Calculated properties

Formula; Space group; Case; Functional; Remark; Result; experiment
rhombohedral Zr2MnCoSe2; R3m; (0001) plane strained biaxially by -2%; PBE; -; strain normal to the (0001) plane 2.132 %; -
1T-Li2MnO2; -; -; PBE+U; -; largest spin moment on one atom 4.538 μB; -
tetragonal ScSi2NbO8; I-4m2; (110) plane strained biaxially by -3.6%; HSE06; -; computed band gap 4.47 eV; -
tetragonal CaMgF4; P4/mmm; under biaxial strain of +2% in the (100) plane, other dimensions fixed; PW91; -; computed band gap 5.98 eV; -
orthorhombic Nb2ZrSiO8; Pmm2; -; PBEsol; -; computed band gap 0.00 eV; -
GaP; -; -; RPBE; -; computed smallest direct gap 1.509 eV; smallest direct gap = 2.9 eV (0 K)
rhombohedral InGa4AlP6; R3; (0001) plane strained biaxially by +2%; PBEsol; -; "energy relative to the unstrained cell 9.190 meV/atom; mean in-plane stress, positive in tension 3.422 GPa"; -
cubic perovskite CaTiO3; -; -; WC; -; electron effective mass 0.54 m_e; -
monoclinic H12CrN4Cl2I; C2/m; -; PBEsol; -; volume 12.9 Å³/atom; -
β-Ge3N4; -; uniaxially strained by +1.6% along [0001]; PBE; -; mean transverse strain -0.311 %; -
Nb5Ge3; I4/mcm; -; PBE; -; "lattice constant a 6.701 Å; lattice constant c 12.06 Å; density 8.370 g/cm³; mean distance to the nearest neighbour 2.640 Å; shortest distance from Ge to its first shell of neighbours 2.564 Å; longest distance from Ge to its first shell of neighbours 3.015 Å"; a = 10.165, c = 5.135 Å (tetragonal, X-ray diffraction), density = 8.55 g/cm³ (W5Si3 type, X-ray density)
orthorhombic Sb2Se3; Pnnm; -; PBE+D3(BJ); -; computed smallest direct gap 0.289 eV; Sb2Se3 (phase not stated): smallest direct gap = 1.17 eV (polycrystal, stoichiometric)
In2PAs; P-4m2; -; LDA; -; volume 26.1 Å³/atom; -
orthorhombic PbSe; Cmcm; -; PET-MAD-S 1.6 (machine-learned potential); doubtful: it includes the strain energy of another functional's geometry; formation energy -0.65 eV/atom; PbSe (clausthalite, Fm-3m): formation enthalpy = -103.2 kJ/mol, or -0.53472 eV/atom (298 K)
orthorhombic HfTa; Cmmm; -; PBEsol; -; formation energy 0.16 eV/atom; -
1T-SnSe2; -; (0001) plane strained biaxially by +2%; PBE+D3(BJ); without LO-TO splitting; highest zone-center phonon 230 cm-1; -
tetragonal GdCo4B4; P42/nmc; under uniaxial strain of +2.4% in the [110] direction, other dimensions fixed; PBE; -; "mean distance to the nearest neighbour 2.018 Å; shortest distance from Co to its first shell of neighbours 2.061 Å; longest distance from Co to its first shell of neighbours 2.137 Å"; -
orthorhombic LiH2OCl; Cmcm; -; MACE-MPA-0+D3(BJ) (machine-learned potential); -; volume 11.4 Å³/atom; volume = 11.10 Å³/atom (diffraction)
AlN; -; two-dimensional crystal; r2SCAN; without LO-TO splitting; highest zone-center phonon 895 cm-1; -
orthorhombic ordered BaHf0.25Zr0.25Ti0.5O3; Amm2; (100) plane strained biaxially by +2%; PBE; -; "lattice constant a 8.066 Å; lattice constant b 8.430 Å; lattice constant c 8.584 Å; density 6.298 g/cm³; mean distance to the nearest neighbour 2.154 Å; shortest distance from Zr to its first shell of neighbours 2.093 Å"; -
hexagonal ZrNbN2; P-6m2; (0001) plane strained biaxially by -1.5%; PBE; -; strain normal to the (0001) plane 0.759 %; -
orthorhombic TaRuSi; Ima2; (001) plane strained biaxially by +1%; SevenNet-0 (machine-learned potential); -; volume 14.9 Å³/atom; -
orthorhombic WMoS3O; Amm2; -; PBEsol; -; volume 15.9 Å³/atom; -
tetragonal EuPd2Sn2; P4/nmm; -; PBE+U; -; volume 23.6 Å³/atom; -